MgBaNF [#129] was studied in DFT-r2SCAN, where its ρ$_{calc}$ equals 4.779 g/cm³, its nearest-neighbor distance averaged over all atoms equals 2.372 Å, its cell parameter a equals 3.880 Å, its lattice parameter c equals 8.987 Å and its average nearest-neighbor distance at the 4-coordinate N site equals 2.160 Å. Within r2SCAN+SOC, Zn$_{3}$Cd$_{2}$Te$_{5}$ [#119] (+2.4% shear deformation between [100] and [001]) is found to have an energy difference ΔE with respect to the unstrained lattice of 1.438 meV/atom and a shear stress τ of 0.616 GPa. Mo$_{3}$SnS$_{5}$Te$_{3}$ [#156] was studied in rVV10, where its formation energy equals -0.49 eV/atom. chalcopyrite ZnGeAs$_{2}$ was studied in DFT (LDA), where its volume equals 22.4 Å³ per atom. Experiment gives ZnGeAs2 (I-42d) a volume of 22.40 Å³/atom (diffraction). Within DFT (LDA), InZnZr$_{2}$ [#139] is found to have a formation energy of -0.35 eV/atom. HgZnCd$_{2}$Be$_{2}$S$_{6}$ [#8] was studied in PET-OMAD-S (machine-learned potential), where its S-wave velocity of the polycrystalline material equals 2.251 km s⁻¹ and its Debye temperature Θ$_{D}$ from the average sound velocity equals 276.5 K. Within TASK, Ge$_{3}$Pb$_{2}$C$_{3}$ [#42] is found to have an electronic density of states near the Fermi level (within about 0.2 eV) of 0.011 states/eV per atom. Within TM, ScY$_{2}$Si$_{6}$ [#191] is found to have a formation energy of -0.61 eV/atom. Within DFT-PBEsol, rutile (TiO$_{2}$) (+3.6% shear deformation between [110] and [001]) (remark: without LO-TO splitting) is found to have a top zone-centre optical mode of 796 1/cm. Experiment gives unstrained TiO2 (rutile, P42/mnm) a highest zone-centre phonon of 826 cm⁻¹ (single crystal, B2g mode). Within DFT-PBEsol, GaIn$_{2}$Sb$_{3}$ [#36] is found to have a bulk modulus B$_{0}$ of 45 GPa. Au$_{2}$BeBr$_{4}$ [#121] was studied in DFT-PBEsol, where its effective mass of electrons equals 0.21 mₑ. InSc$_{4}$YN$_{6}$ [#47] was studied in PET-OMAD-S+D3(BJ) (machine-learned potential), where its lowest q = 0 optical phonon frequency ν$_{opt}$ (minus sign if imaginary) equals 111.8 1/cm.